formula, space group, method, remark, result, experimental value
CaMnO3, Pnma, Boltzmann equation in r2SCAN+U, without scattering by spins, ratio of the best direction's lattice thermal conductivity to the worst's at 300 K by the Boltzmann equation in r2SCAN+U 1.06; lattice thermal conductivity in its worst direction at 300 K by the Boltzmann equation in r2SCAN+U 8.45 W/(m K); mean lattice thermal conductivity in r2SCAN+U at 300 K 8.77 W/(m K), thermal conductivity = 4.15 W/(m K) (295 K)
Na2PbNiO4, P2/m, Boltzmann equation in r2SCAN+U, without scattering by spins, ratio of the best direction's lattice thermal conductivity to the worst's at 300 K by the Boltzmann equation in r2SCAN+U 2.08; lattice thermal conductivity in its worst direction at 300 K by the Boltzmann equation in r2SCAN+U 3.56 W/(m K); mean lattice thermal conductivity in r2SCAN+U at 300 K 5.70 W/(m K), -
MgFeTi4O10, Amm2, Boltzmann equation in r2SCAN+U, without scattering by spins, ratio of the best direction's lattice thermal conductivity to the worst's at 300 K by the Boltzmann equation in r2SCAN+U 1.21; lattice thermal conductivity in its worst direction at 300 K by the Boltzmann equation in r2SCAN+U 6.80 W/(m K); mean lattice thermal conductivity at 300 K by the Boltzmann equation in r2SCAN+U 7.60 W/(m K), -
Sr7Mn4O13, P2_1/c, Boltzmann equation in r2SCAN+U, without scattering by spins, ratio of the best direction's lattice thermal conductivity to the worst's at 300 K by the Boltzmann equation in r2SCAN+U 1.34; lattice thermal conductivity in r2SCAN+U at 300 K in the worst direction 1.80 W/(m K); mean lattice thermal conductivity at 300 K by the Boltzmann equation in r2SCAN+U 2.05 W/(m K), -
Y2Cu2O5, Pnma, Boltzmann equation in r2SCAN+U, without scattering by spins, ratio of the best direction's lattice thermal conductivity to the worst's at 300 K by the Boltzmann equation in r2SCAN+U 1.03; lattice thermal conductivity in its worst direction at 300 K by the Boltzmann equation in r2SCAN+U 6.42 W/(m K); mean lattice thermal conductivity at 300 K by the Boltzmann equation in r2SCAN+U 6.52 W/(m K), -
CuMoO4-III, -, Boltzmann equation in r2SCAN+U, without scattering by spins, ratio of the best direction's lattice thermal conductivity to the worst's at 300 K by the Boltzmann equation in r2SCAN+U 3.64; lattice thermal conductivity in its worst direction at 300 K by the Boltzmann equation in r2SCAN+U 2.27 W/(m K); mean lattice thermal conductivity at 300 K by the Boltzmann equation in r2SCAN+U 5.82 W/(m K), -
AgCuO2, P2/m, Boltzmann equation in r2SCAN+U, without scattering by electrons or spins, ratio of the best direction's lattice thermal conductivity to the worst's at 300 K by the Boltzmann equation in r2SCAN+U 2.72; lattice thermal conductivity in its worst direction at 300 K by the Boltzmann equation in r2SCAN+U 7.39 W/(m K); mean lattice thermal conductivity at 300 K by the Boltzmann equation in r2SCAN+U 11.81 W/(m K), -
Mg2NiO3, C2/m, Boltzmann equation in r2SCAN+U, without scattering by spins, ratio of the best direction's lattice thermal conductivity to the worst's at 300 K by the Boltzmann equation in r2SCAN+U 1.20; lattice thermal conductivity in its worst direction at 300 K by the Boltzmann equation in r2SCAN+U 22.61 W/(m K); mean lattice thermal conductivity in r2SCAN+U at 300 K 24.24 W/(m K), -
InMoO4, Cmmm, Boltzmann equation in r2SCAN+U, without scattering by spins, ratio of the best direction's lattice thermal conductivity to the worst's at 300 K by the Boltzmann equation in r2SCAN+U 2.87; lattice thermal conductivity in its worst direction at 300 K by the Boltzmann equation in r2SCAN+U 9.74 W/(m K); mean lattice thermal conductivity in r2SCAN+U at 300 K 17.31 W/(m K), -
CuGeO3, P2_1/c, Boltzmann equation in r2SCAN+U, without scattering by spins, ratio of the best direction's lattice thermal conductivity to the worst's at 300 K by the Boltzmann equation in r2SCAN+U 1.52; lattice thermal conductivity in its worst direction at 300 K by the Boltzmann equation in r2SCAN+U 9.63 W/(m K); mean lattice thermal conductivity in r2SCAN+U at 300 K 11.62 W/(m K), -
TaVO4, I4_1md, Boltzmann equation in r2SCAN+U, without scattering by spins, ratio of the best direction's lattice thermal conductivity to the worst's at 300 K by the Boltzmann equation in r2SCAN+U 1.05; lattice thermal conductivity in its worst direction at 300 K by the Boltzmann equation in r2SCAN+U 10.98 W/(m K); mean lattice thermal conductivity at 300 K by the Boltzmann equation in r2SCAN+U 11.34 W/(m K), -
HfVO3, Pna2_1, Boltzmann equation in r2SCAN+U, without scattering by spins, ratio of the best direction's lattice thermal conductivity to the worst's at 300 K by the Boltzmann equation in r2SCAN+U 1.24; lattice thermal conductivity in its worst direction at 300 K by the Boltzmann equation in r2SCAN+U 9.02 W/(m K); mean lattice thermal conductivity in r2SCAN+U at 300 K 10.4 W/(m K), -
CuMg(SO4)2, P2_1/c, Boltzmann equation in r2SCAN+U, without scattering by spins, ratio of the best direction's lattice thermal conductivity to the worst's at 300 K by the Boltzmann equation in r2SCAN+U 1.63; lattice thermal conductivity in r2SCAN+U at 300 K in the worst direction 2.80 W/(m K); mean lattice thermal conductivity at 300 K by the Boltzmann equation in r2SCAN+U 3.96 W/(m K), -
inverse trirutile V2WO6, -, Boltzmann equation in r2SCAN+U, without scattering by spins, ratio of the best direction's lattice thermal conductivity to the worst's at 300 K by the Boltzmann equation in r2SCAN+U 1.41; lattice thermal conductivity in its worst direction at 300 K by the Boltzmann equation in r2SCAN+U 8.16 W/(m K); mean lattice thermal conductivity in r2SCAN+U at 300 K 10.41 W/(m K), -
ScWO4, Cmmm, Boltzmann equation in r2SCAN+U, without scattering by spins, ratio of the best direction's lattice thermal conductivity to the worst's at 300 K by the Boltzmann equation in r2SCAN+U 2.26; lattice thermal conductivity in its worst direction at 300 K by the Boltzmann equation in r2SCAN+U 14.08 W/(m K); mean lattice thermal conductivity in r2SCAN+U at 300 K 20.7 W/(m K), -